DFT (PBE) gives CoCu2Al (space group P4/mmm) a cell volume per atom of 12.3 Å3/atom.
DFT (PBE) gives ordered Mg0.5Zn0.5Se (space group R3m) (under uniaxial strain of +1.5% in the [0001] direction) a cell volume per atom of 25.4 Å3/atom.
DFT (PBEsol) gives a two-dimensional structure of ordered W0.5Mo0.5O3 (ε_biax = -1.6% in plane) (remark: doubtful) an ionization potential (IP) of 8.69 eV.
DFT (r2SCAN) predicts that Ge3Si5 (space group Cm) has a cell volume per atom of 21.9 Å3/atom.
DFT (r2SCAN) predicts that Y3AlN4 (space group Cm) has a cell volume per atom of 15.7 Å3/atom.
HSE06@PBE predicts that CaF2 (space group Fm-3m) has a calculated minimum vertical band gap of 10.11 eV. Experimentally, CaF2 (Fm-3m) has a smallest direct gap of 12.1 eV (far-UV reflectance).
DFT (PBEsol) predicts that alpha-quartz BeF2 (space group P3121) has a static k value of 3.5.
DFT-LDA gives NiCu4 (space group C2/m) an a of 8.207 angstrom, a b lattice parameter of 2.476 angstrom, a unit-cell parameter c of 6.066 angstrom, a theoretical density of 9.687 g/cc, a ⟨dNN⟩ of 2.459 angstrom and an interaxial angle β in the conventional cell of 119.5 °.
SevenNet-l3i5 (machine-learned potential) gives Cr2WHfN4 (space group P3m1) (biaxially strained by -2% in the (0001) plane) a cell volume per atom of 9.5 Å3/atom.
PET-OMat-S+D3(BJ) (machine-learned potential) gives Cs2NaAlCl6 (space group Fm-3m) a compression modulus of 24 GPa.
DFT (PBEsol) predicts that ordered Ti0.5Zr0.5O2 (space group Pc) has a cell volume per atom of 10.9 Å3/atom.
RPBE predicts that ordered Sn0.75Si0.25C (space group P-43m) (biaxially strained by +1.6% in the (001) plane) has a calculated minimum vertical band gap of 1.715 eV.
HSE06+D3(BJ) gives Sb2Te3 (space group R-3m) (biaxially strained by +1% in the (0001) plane) (remark: doubtful: the step to a band edge, which was taken from another method's bands, may not hold here) a calculated band gap Eg of 0.00 eV. In experiments on unstrained Sb2Te3 (tetradymite, R-3m), the band gap is 0.3 eV (298 K).
LDA (VWN) gives V2FeSi (space group Fm-3m) (remark: not the ground state) a DOS near EF (about ±0.2 eV) of 1.284 states/eV per atom, an average Fermi velocity of 2.430 10⁵ m/s, a degree of spin polarisation around EF of 16.89 % and a maximum site-projected spin moment of 1.803 μB.
DFT (PBE) gives Ti3Nb2C2N3 (space group R3m) ((0001) plane strained biaxially by +2.25%, remaining dimensions unchanged) a ⟨dNN⟩ of 2.199 angstrom, a smallest first-neighbour distance of carbon of 2.183 angstrom and a longest C–neighbour distance in the first coordination sphere of 2.213 angstrom.
DFT-LDA gives ordered Sn0.25Ge0.75Te0.25Se0.75 (space group Pm) a formation energy of -0.19 eV atom⁻¹.
DFT (PBE) gives Fe3Co2Ni3 (space group P-4m2) a DOS near EF (about ±0.2 eV) of 0.740 states/eV per atom, a degree of spin polarisation around EF of -52.62 % and a maximum site-projected spin moment of 2.613 μB.
DFT (PBE) predicts that La4Zr3O12 (space group R-3) (biaxially strained by -1.6% in the (10-10) plane) has an electron effective mass m* of 1.46 m_0.
PBE+U predicts that Na2NiBiF7 (space group Ima2) has an a of 10.80 angstrom, a b lattice parameter of 7.847 angstrom and a unit-cell parameter c of 7.735 angstrom.
DFT (r2SCAN) gives olivine-type CaFeSiO4 a maximum site-projected spin moment of 3.650 μB.
DFT (PBE) gives HgZnS2 (space group P63mc) (remark: without LO-TO splitting) a highest optical phonon frequency at Γ of 314 cm^-1.
PBE0@PBE gives In2Ga3AlP6 (space group P3m1) a calculated band gap Eg of 2.30 eV.
optB88-vdW gives 1T-TiSe2 (space group P-3m1) a DOS near EF (about ±0.2 eV) of 0.284 states/eV per atom, an average Fermi velocity of 3.459 10⁵ m/s, a Hill-averaged shear modulus GH of 22.56 GPa, an isotropic Young's modulus in the Voigt–Reuss–Hill (VRH) scheme of 55.72 GPa, a c11 of 108.0 GPa and a c12 of 25.50 GPa. When it is measured, the C11 is 120 GPa and the C12 is 42 GPa (trigonal, single crystal, inelastic neutron scattering).
DFT (PBEsol) gives AlGa5P6 (space group Cm) a harmonic mean of the directional hole effective masses of 0.226 m_0.
DFT (r2SCAN) gives CaMgTi2P4 (space group P4/mmm) a c33 of 221.2 GPa, a c44 of 47.44 GPa, a Poisson's ratio (Hill) of 0.251, a vL (polycrystal) of 7.215 km s⁻¹, a transverse elastic wave velocity in the polycrystal of 4.158 km s⁻¹ and a ΘD (elastic) of 524.9 K.
DFT-LDA gives a two-dimensional structure of SnSeTe (ε_biax = +1.2% in plane) a DOS near EF (about ±0.2 eV) of 0.365 states/eV per atom, a total energy per atom referenced to zero strain of 2.579 meV/atom and an average in-plane stress σ2D (+ tensile, − compressive) of 0.815 N/m.
DFT (PBEsol) predicts that MnV (space group P-6m2) has a theoretical density of 7.315 g/cc, a ⟨dNN⟩ of 2.536 angstrom, an a of 2.536 angstrom, a unit-cell parameter c of 4.317 angstrom and an average distance from the Mn site to its 12 nearest neighbors of 2.572 angstrom.
DFT (PBE) predicts that Co2CuAl3 (space group C2/m) has a DOS near EF (about ±0.2 eV) of 0.616 states/eV per atom, a degree of spin polarisation around EF of -29.17 % and a maximum site-projected spin moment of 0.578 μB.
HSE06@PBE predicts that HfBr4 (space group P-43m) has a calculated band gap Eg of 5.25 eV.
vdW-DF predicts that FeCoSi4 (space group R-3m) (under uniaxial strain of +1.2% in the [1-100] direction) has a cell volume per atom of 13.6 Å3/atom.
optB88-vdW predicts that SnGeSi (space group P3m1) (under uniaxial strain of +1.2% in the [0001] direction) has a DOS near EF (about ±0.2 eV) of 0.056 states/eV per atom, a total energy per atom referenced to zero strain of 1.295 meV/atom and a longitudinal stress in uniaxial tension (+) or compression (−) of 1.279 GPa.
BLYP gives CaZn5O6 (space group Cm) a formation energy of -1.84 eV atom⁻¹.